Computed values

Q: What does HSE06@PBE give for a 2D form of Sb$_{2}$SeTe$_{2}$ (uniaxial ε = -0.5% along the shortest lattice translation)?
A: The calculated band gap is 1.1 eV.

Q: What does r2SCAN give for GeSiO4 (space group Cc) (-1% biaxial strain in the (100) plane)?
A: The electron band mass is 0.51 mₑ.

Q: What does PBE give for B2 ruthenium monoaluminide (space group Pm$\bar{3}$m)?
A: The V/N is 14 Å³ per atom.
In the lab, it shows a volume of 13.39 Å³/atom (diffraction).

Task: estimate the HSE06@PBE result for tetragonal tungstia (space group P4/nmm).
Answer: calculated band gap 2.2 eV
In experiments on WO3 (P21/c), the band gap is 2.7 eV.

Q: What does rigid-ion Morse (force field) give for trigonal Zn$_{2}$MgO$_{3}$ (space group P3m1) (P3m1 configuration, 17% heteroatomic pairs)?
A: The V/N is 12 Å³ per atom.

Q: What does PBEsol give for hexagonal Si$_{3}$Sb$_{4}$ (space group P6$_{3}$/m) (-3% axial strain in the [1$\bar{1}$00] direction)?
A: The lattice parameter c is 4.365 Å, the ρ$_{calc}$ is 4.370 g/cm^3, the average nearest-neighbor distance is 2.615 Å, the shortest Si–neighbor distance in the first coordination shell is 2.596 Å, the maximum first-shell bond length around silicon is 2.667 Å and the ⟨ε$_{⊥}$⟩ is 0.855 %.

Task: estimate the LDA result for tetragonal AuInSb$_{2}$ (space group P$\bar{4}$m2).
Answer: c$_{44}$ 3.27 GPa

Q: What does r2SCAN give for orthorhombic NiPt (space group Pmmn) (remark: doubtful: it includes the strain energy of another functional's geometry)?
A: The heat of formation is -0.1 eV atom⁻¹.
Experimentally, NiPt (P4/mmm) has a formation enthalpy of -19 kJ/mol (298 K, calorimetry).